First-principles data

When CaF2 (P6_3/mmc) (at 8 GPa) is calculated with HSE06 hybrid DFT, the cell volume per atom is 11 Å3/atom. In experiments on CaF2 (Fm-3m) at ambient pressure, the volume is 13.59 Å³/atom (diffraction).
We ran rMS-RPBEl on AgNi3Al4 (P4/mmm) and found that its cell volume per atom is 13 Å3/atom.
When MnPd5 (Amm2) (-1.5% uniaxial strain along [100]) is calculated with r2SCAN meta-GGA, the cell volume per atom is 15 Å3/atom.
We ran DFT (PBEsol) on Sc4RhCu2Pb (R-3m) and found that its cell volume per atom is 18 Å3/atom.
We ran MEAM (force field) on V3Co7 (C2/m) (-1% biaxial strain in the (100) plane) and found that its cell volume per atom is 11 Å3/atom.
We ran PET-OMat-S (machine-learned potential) on Sn3STe2 (Cm) and found that its cell volume per atom is 30 Å3/atom.
We ran PET-OMat-S (machine-learned potential) on Fe6AlSnC2 (P4/mmm) (P4/mmm order with 33% unlike pairs) and found that its cell volume per atom is 11 Å3/atom.
We ran r2SCAN meta-GGA on WTiO4 (I4_1md) (+0.8% biaxial strain in the (001) plane) and found that its cell volume per atom is 11 Å3/atom.
When FeNbF6 (Fm-3m) (at 4.5 GPa) is calculated with rVV10, the cell volume per atom is 16 Å3/atom. In the lab, FeNbF6 (R-3) at ambient pressure shows a volume of 14.92 Å³/atom (diffraction).
When LaFeSi3 (I4mm) (-4.5% uniaxial strain along [110]) is calculated with r2SCAN meta-GGA, the cell volume per atom is 17 Å3/atom.
When tetragonal TiIr is calculated with HSEsol, the cell volume per atom is 14 Å3/atom. Measurements on TiIr (P4/mmm) find a volume of 15.21 Å³/atom (diffraction).
When CoRuAl (I4mm) is calculated with MACE-MPA-0 (machine-learned potential), the cell volume per atom is 12 Å3/atom.
We ran r2SCAN meta-GGA on CuGeO3 (R3c) and found that its cell volume per atom is 10 Å3/atom. When CuGeO3 (Pmma) is measured, the volume is 11.95 Å³/atom (diffraction).
We ran r2SCAN meta-GGA on NiCu4 (I4/mmm) and found that its cell volume per atom is 11 Å3/atom.
We ran r2SCAN meta-GGA on Sc2CoVO6 (R3) and found that its cell volume per atom is 11 Å3/atom.
We ran DFT (PBEsol) on Ti3Ta2N4 (C2/m) (at 4 GPa) and found that its cell volume per atom is 10 Å3/atom.
When TiNb11 (Cmmm) (-2% uniaxial strain along [100]) is calculated with HSE06 hybrid DFT, the cell volume per atom is 18 Å3/atom.
We ran DFT (PBEsol) on InTi3Bi5 (P6/mmm) and found that its cell volume per atom is 27 Å3/atom.
When IrSeBr (Pmmn) is calculated with HSE06+D3(BJ), the cell volume per atom is 22 Å3/atom.
When Ta3Pt4Cu (Pmmm) is calculated with MACE-MPA-0 (machine-learned potential), the cell volume per atom is 16 Å3/atom.
We ran PET-MAD-S 1.6+D3(BJ) (machine-learned potential) on CH4N2S (P2_1/c) (at 2 GPa) and found that its cell volume per atom is 10 Å3/atom. Experiment gives CH4N2S (P21/c) at ambient pressure a volume of 11.88 Å³/atom (diffraction).
We ran DFT (PBEsol) on MgZn6Te7 (R3m) (+2.25% biaxial strain in the (11-20) plane) and found that its cell volume per atom is 30 Å3/atom.
We ran DFT (PBEsol) on KGdTe2 (R-3m) and found that its cell volume per atom is 35 Å3/atom. In the lab, it shows a volume of 35.66 Å³/atom (diffraction).
We ran PET-OMAD-S+D3(BJ) (machine-learned potential) on In2GaAl2BAs6 (P1) (P1 order with 55% unlike pairs) and found that its cell volume per atom is 22 Å3/atom.
We ran PET-OMat-S (machine-learned potential) on TaNbTi4Mo2 (P-4m2) and found that its cell volume per atom is 17 Å3/atom.
When Na2Y2SbCl5 (I4/mmm) (at 1 GPa) is calculated with r²SCAN+D3(BJ), the cell volume per atom is 28 Å3/atom.
When double perovskite Sr2AlNbO6 (+0.75% biaxial strain in the (111) plane) is calculated with r²SCAN+rVV10, the cell volume per atom is 12 Å3/atom.
We ran DFT (PBEsol) on MoCoNi2Si5 (Imm2) (+2% biaxial strain in the (100) plane) and found that its cell volume per atom is 14 Å3/atom.
When SiC (P2_1/m) (at 2.5 GPa) is calculated with r2SCAN meta-GGA, the cell volume per atom is 10 Å3/atom. Experimentally, SiC (R3m) at ambient pressure has a volume of 10.33 Å³/atom (diffraction).
We ran HSE12 on Ir2CoNiAl4 (P4mm) and found that its cell volume per atom is 13 Å3/atom.
When Cd2Hg4Se3Te3 (P3m1) is calculated with HSE06 hybrid DFT, the cell volume per atom is 32 Å3/atom.
When antifluorite Li2Te is calculated with MACE-MPA-0 (machine-learned potential), the cell volume per atom is 23 Å3/atom. Experimentally, Li2Te (Fm-3m) has a volume of 22.93 Å³/atom (diffraction).